Simulation summary

Within GGA-PBEsol, the (11-20) surface of ScAlO3 (scandium aluminate) (R3c) (t_film = 7.7 Å) is found to have an E_vac − E_CBM of 2.95 eV.
a CuCoCr(110) slab (Imm2) (t_film = 10.1 Å) was studied in GGA-PBEsol (remark: doubtful), where its E_surf equals 2.49 J m-2.
Within PET-OMAD-S+D3(BJ) (machine-learned potential), the (11-20) surface of Li3As (P6/mmm) (6.8 Å film) is found to have an E_surf of 0.81 J m-2.
Within GGA-PBEsol, a neutral Al vacancy in a sheet of AlCl3 (32-atom cell, Al-rich) is found to have a formation enthalpy of 8.36 eV.
Within PBE+D3(BJ), v(O)⁰ in rock-salt barium monoxide (supercell of 32 atoms, under barium-rich conditions) (remark: doubtful: it includes the strain energy of another functional's geometry) is found to have a formation enthalpy of 1.13 eV.
Within r²SCAN, a LiNbO3-type magnesium metasilicate(11-20) slab (t_film = 4.8 Å) is found to have a mean nearest-neighbour distance of 1.770 Å, a distance between the top and bottom atomic planes of the slab of 4.102 Å and a separation of the closest pair of atoms of 1.645 Å.
an ordered Zr0.25Ti0.75N(010) slab (C2/m) (t_film = 7.6 Å) was studied in r2SCAN+D3(BJ), where its work function equals 2.76 eV.
Within r²SCAN, Zn(Al) (next to 4 As) in ordered AlP0.5As0.5 (R3m) (1 of 16 replaced) (remark: doubtful: the moment doesn't fit the electron count, so bands are partly filled on this k-mesh) is found to have a total spin moment m_s of the cell of 0.550 μB and a max. atomic spin moment m_s of 0.071 μB.
Within rSCAN, a sheet of ZnSnBr6 is found to have an ionization potential (IP) of 7.48 eV.
Within HSE06@PBE, ordered WS1.75Se0.25 (P3m1) is found to have a calculated largest energy gap near the Fermi level of 1.248 eV and a calculated gap between the highest occupied and lowest unoccupied levels of 1.248 eV.
Within GGA-PBE, a sheet of Sb2Se2Te (R3m) (3 layers) (remark: doubtful) is found to have an ionization potential (IP) of 4.13 eV.
Within r²SCAN, a GaIrLi2(110) slab (F-43m) (t_film = 8.4 Å) is found to have a work function of 3.64 eV.
Within AM05, the (10-10) surface of FePd (R-3m) (6.3 Å film) (remark: doubtful: it includes the strain energy of another functional's geometry) is found to have an E_surf of 2.06 J m-2.
Within RPBE, Al(Rh) (site 1 of 2) in IrRh3O8 (C2/m) (1 of 6 replaced) is found to have a N(E) within ~0.4 eV of E_F of 0.517 states/eV per atom.
Within r2SCAN+D3(BJ), VWMo2S8 (Pmm2) is found to have a mean separation ⟨d⟩ between molybdenum and its 6 closest neighbors of 2.396 Å.
zinc-blende AlAs (F-43m) was studied in r²SCAN, where its average volume per atom equals 22.9 Å³ per atom. When it is measured, the volume is 22.67 Å³/atom (diffraction).